Simulation summary

## Ba₅AsP₇ (Cm, #8)
PET-OMat-S (machine-learned potential) results
lowest optical phonon at the zone centre (negative if imaginary): 30.06 cm⁻¹

## Sr2PtGe (Amm2)
DFT-PBEsol results
bulk modulus: 45 GPa

## TiMoSeTe₃ (P3m1, #156)
DFT (LDA) results
energy of formation: -0.53 eV per atom

## Cd₄HgS₃Se₂ (Imm2, #44)
DFT (LDA) results
hole mass (harmonic mean over directions): 0.166 m_e

## C15b Laves phase MgCu₄Sn, +1% biaxial strain in the (001) plane
DFT-HSE06 results
volume: 14.8 Å³ per atom

## NbZr5C6 (P-3m1)
PET-OMAD-S (machine-learned potential) results
remark: without LO-TO splitting
top optical phonon: 675 cm⁻¹

## Hg₃SSeTe (P3m1, #156)
DFT-PBEsol results
bulk modulus: 49 GPa

## Mg₃ZnZr₄Rh₄ (I4mm, #107)
DFT (LDA) results
remark: doubtful: it includes the strain energy of another functional's geometry
energy of mixing from MgZrRh and ZnZrRh in the P4/nmm structure: -0.681 meV/atom

## InAl₃As₄ (Pmm2, #25), on the lattice of InAl3P4
DFT-PBEsol results
remark: doubtful
mean electronic relative permittivity: 9.824
long-wavelength refractive index (mean over directions): 3.134

## PtIn₂ (Fm-3m, #225), +1.2% biaxial strain in the (111) plane
DFT-r2SCAN results
volume: 22.1 Å³ per atom
observed: unstrained PtIn2 (Fm-3m): volume 21.37 Å³/atom (diffraction)

## CdHg₃Te₄ (I-42m, #121), at 2 GPa
DFT-r2SCAN results
lattice constant a: 6.472 Å
lattice constant c: 12.95 Å
density: 7.500 g/cm³
mean distance to the nearest neighbour: 2.800 Å
shortest distance from Te to its first shell of neighbours: 2.797 Å
longest distance from Te to its first shell of neighbours: 2.805 Å

## BaCaOTe (P6₃mc, #186)
DFT-PBEsol results
lowest optical phonon at the zone centre (negative if imaginary): 46.29 cm⁻¹
mean electronic relative permittivity: 4.761
long-wavelength refractive index (mean over directions): 2.182
birefringence (extraordinary less ordinary index): -0.034